DFT results

Calculations on Sc3YAl2N6 in #8 with PET-OMAD-S (machine-learned potential) yield a bulk modulus of 144 GPa.
Calculations on HfS2 in #186 with DFT-LDA yield a bulk modulus of 46 GPa. As measured, HfS2 (P-3m1) has a bulk modulus of 31.9 GPa.
With DFT (PBE), we obtain for BaSrBi6 in P4/mmm a bulk modulus of 41 GPa.
With SevenNet-l3i5 (machine-learned potential), we obtain for In2SnSiO7 in Cm a bulk modulus of 106 GPa.
Calculations on B20 CoSi in #198 with r2SCAN meta-GGA yield a bulk modulus of 245 GPa. In experiments on it, the bulk modulus is 207 GPa.
With DFT (PBE), we obtain for CuPtSb in #216 a bulk modulus of 116 GPa.
Calculations on Ni4N in Pm-3m with PET-OMat-S (machine-learned potential) yield a bulk modulus of 201 GPa.
Calculations on InAlP2 in #156 with DFT (PBE) yield a bulk modulus of 70 GPa.